DFT results

Q: What does DFT (r2SCAN) give for PtBa$_{2}$O$_{2}$ in I4/mmm?
A: The computed band gap E$_{g}$ is 1.05 eV.

Q: What does hybrid DFT (HSE06) give for BaRbF$_{3}$ in R$\bar{3}$?
A: The computed band gap E$_{g}$ is 7.64 eV.

Q: What does hybrid DFT (HSE06) give for Si(BO3)Cl in P-3?
A: The computed band gap E$_{g}$ is 7.59 eV.

Task: estimate the r2SCAN+rVV10 result for LaAcTe2 in R-3m.
Answer: computed band gap E$_{g}$ 0.00 eV

Q: What does DFT (r2SCAN) give for ordered Sn$_{0.5}$Ge$_{0.5}$S in Pmc2$_{1}$?
A: The computed band gap E$_{g}$ is 1.19 eV.

Q: What does hybrid DFT (HSE06) give for Be$_{2}$MgP$_{2}$ in P$\bar{3}$m1?
A: The computed band gap E$_{g}$ is 1.28 eV.

Q: What does hybrid DFT (HSE06) give for K2BiScTe4 in P2/c?
A: The computed band gap E$_{g}$ is 2.35 eV.

Q: What does HSEsol give for AlCdGeN$_{3}$ in Cc?
A: The computed band gap E$_{g}$ is 2.72 eV.

Task: estimate the hybrid DFT (HSE06) result for cubic BaF2 in Fm-3m.
Answer: computed band gap E$_{g}$ 8.77 eV
When it is measured, the band gap is 10.5 eV.

Q: What does GW (G0W0 from HSE06) give for PrLi$_{3}$As$_{2}$ in P$\bar{3}$m1 (start: HSE06) (remark: 4f levels left out)?
A: The computed band gap E$_{g}$ is 0.95 eV.

Q: What does r2SCANh give for magnesium thioaluminate in Pc?
A: The computed band gap E$_{g}$ is 4.97 eV.
In the lab, MgAl2S4 (Pnma) shows a band gap of 4.14 eV (single crystal, 300 K, optical energy gap).

Task: estimate the rev-vdW-DF2 result for NaMgAs in R-3m.
Answer: computed band gap E$_{g}$ 1.02 eV

Task: estimate the HSEsol result for AgRbCl$_{3}$ in I4/mmm.
Answer: computed band gap E$_{g}$ 0.00 eV

Task: estimate the DFT (r2SCAN) result for Ru$_{2}$NbZr in Fm$\bar{3}$m.
Answer: computed band gap E$_{g}$ 0.00 eV

Task: estimate the hybrid DFT (HSE06) result for K2PdBr6 in Fm-3m.
Answer: computed band gap E$_{g}$ 1.16 eV

Q: What does r2SCAN+rVV10 give for HfS$_{2}$Br$_{2}$ in C2/m?
A: The computed band gap E$_{g}$ is 1.89 eV.

Q: What does hybrid DFT (HSE06) give for vacancy-ordered double perovskite cesium hexabromoplatinate in Fm$\bar{3}$m?
A: The computed band gap E$_{g}$ is 2.26 eV.
Experimentally, Cs2PtBr6 (Fm-3m) has an optical gap of 1.88 eV (powder).

Task: estimate the r2SCANh result for lithium gallate in I$\bar{4}$2d.
Answer: computed band gap E$_{g}$ 4.88 eV
Measurements on LiGaO2 (Pna21) find a band gap of 5.6 eV (powder, optical band gap).

Task: estimate the hybrid DFT (HSE06) result for SrB$_{3}$O$_{5}$Cl in P$\bar{4}$2$_{1}$m.
Answer: computed band gap E$_{g}$ 6.27 eV

Task: estimate the DFT (PBE) result for bismuth trifluoride in R$\bar{3}$.
Answer: computed band gap E$_{g}$ 5.08 eV

Task: estimate the hybrid DFT (HSE06) result for Zr$_{2}$YbO$_{5}$ in Cmcm.
Answer: computed band gap E$_{g}$ 1.59 eV

Task: estimate the hybrid DFT (HSE06) result for sodium magnesium fluoride in P4/mbm.
Answer: computed band gap E$_{g}$ 8.82 eV

Task: estimate the hybrid DFT (HSE06) result for ThK$_{2}$Cl$_{6}$ in P$\bar{3}$.
Answer: computed band gap E$_{g}$ 6.11 eV

Task: estimate the hybrid DFT (HSE06) result for Mg$_{3}$Na$_{2}$Cl$_{8}$ in R$\bar{3}$m.
Answer: computed band gap E$_{g}$ 6.58 eV